First-principles data

compound  symmetry  system  method  theoretical energy gap [eV]  experiment
chalcopyrite cadmium tin diarsenide  I$\bar{4}$2d  -  hybrid DFT (HSE06)  0.3  band gap = 0.26 eV (chalcopyrite)
BaCu$_4$FeLa$_4$O$_{13}$  P4/m  -  r²SCAN+U  0.0  -
LiV$_3$O$_8$ (lithium trivanadate)  P2$_1$/m  -  hybrid DFT (HSE06)  3.0  -
Hf$_2$Sn  Pnma  -  r²SCAN+rVV10  0.0  -
ilmenite-type cadmium metagermanate  -  -  hybrid DFT (HSE06)  3.4  -
As$_2$Cs$_2$Pd  Cmcm  -  hybrid DFT (HSE06)  1.5  -
SrTi5O11  Pnma  -  hybrid DFT (HSE06)  4.1  -
Ga3PSe3  Pmn21  -  r²SCAN+rVV10  1.2  -
Rb3BiO3  P213  -  hybrid DFT (HSE06)  4.4  -
BiLuO$_3$  R3c  -  hybrid DFT (HSE06)  4.2  -
Bi$_2$O$_6$Ru  P4$_2$/mnm  -  DFT (r2SCAN)  0.0  -
As$_3$Ge$_2$Mg$_2$P  C2  start: r²SCAN  GW (G₀W₀@r²SCAN)  2.1  -
MgO$_6$ReSr$_2$  C2/m  -  DFT (r2SCAN)  0.0  -
Cu$_4$Ga$_4$Sc$_3$  Immm  -  DFT (r2SCAN)  0.0  -
CdGaSbTe  Pmn2$_1$  -  hybrid DFT (HSE06)  0.9  -
NaInSn2  P212121  start: r²SCAN  GW (G₀W₀@r²SCAN)  0.5  -
Sr4GeI4  C2/m  -  hybrid DFT (HSE06)  0.9  -
BaGd$_2$Se$_4$  Pnma  -  hybrid DFT (HSE06)  2.2  -
enstatite (magnesium metasilicate)  -  -  HSE06 with spin-orbit coupling  6.8  band gap = 8.8 eV (enstatite, 300 K, normal-incidence specular reflectance)
Cd5Te4Se  P3m1  -  DD-r²SCANH with spin-orbit coupling  1.2  Cd5Te4Se (alloy, F-43m): band gap = 1.43 eV (photoluminescence)
F$_6$NaRe  P4$_2$/mcm  -  hybrid DFT (HSE06)  1.9  -
HfN$_2$Zr$_3$  P$\bar{3}$m1  -  DFT (r2SCAN)  0.0  -
B$_6$CaO$_{18}$Sr$_6$Zr  R$\bar{3}$  -  hybrid DFT (HSE06)  6.0  -
Cu$_2$GeMgTe$_4$  I$\bar{4}$2m  -  DFT (r2SCAN)  0.3  -
spinel magnesium thioindate  -  -  HSEsol  2.7  -
As$_4$S$_3$Te$_3$  Pmc2$_1$  -  HSE06+D3  0.4  -
rutile ferrous fluoride  -  -  hybrid DFT (HSE06)  3.7  -
Cu$_2$GeHgSTe$_3$  Cm  -  hybrid DFT (HSE06)  0.5  -
Cs2ReCl6  Fm-3m  -  hybrid DFT (HSE06)  3.0  -
Au$_2$CdGeS$_4$  Pna2$_1$  -  DFT (r2SCAN)  2.2  -
Cl$_2$GeLa$_2$  P$\bar{3}$m1  -  r²SCAN+rVV10  0.7  -
As$_4$Ga$_4$HgSe  R3m  -  HSE06+D3  1.1  -